Formula & Symmetry & Method & Remark & Highest zone-center phonon [cm⁻¹] & lab value \\
\hline
coesite (SiO₂) & C2/c, no. 15 & r2SCAN meta-GGA & without LO-TO splitting & 1226 & SiO2 (rutile (stishovite), P42/mnm): highest zone-centre phonon = 967 cm⁻¹ (Raman scattering) \\
IrIn₂O₆ & P4₂/mnm, no. 136 & PBEsol+U & without LO-TO splitting & 747 & - \\
rooseveltite (BiAsO₄) & - & r2SCAN meta-GGA & without LO-TO splitting & 846 & - \\
V₄MgS₈ & F4̄3m, no. 216 & r2SCAN meta-GGA & without LO-TO splitting & 414 & - \\
tetragonal Ba2YCu3O6 & P4/mmm & PBEsol+U & without LO-TO splitting & 617 & - \\
SrFe2O(BO3)2 & R32 & r²SCAN+U & without LO-TO splitting & 1239 & - \\
NH₄AgMoS₄ & I4̄, no. 82 & r²SCAN+rVV10 & has imaginary modes; without LO-TO splitting & 3361 & - \\
BaYAgS3 & P21/m & r²SCAN+rVV10 & without LO-TO splitting & 290 & - \\
ZrPbTl₂S₄ & C2/c, no. 15 & r²SCAN+rVV10 & without LO-TO splitting & 317 & - \\
VAgSrO₄ & P2₁/m, no. 11 & r2SCAN meta-GGA & has imaginary modes; without LO-TO splitting & 866 & - \\
Na2Mn(SO4)2·2H2O & P21/c & r²SCAN+U & without LO-TO splitting & 3401 & - \\
SrAg2O4 & I41/a & r2SCAN meta-GGA & without LO-TO splitting & 602 & - \\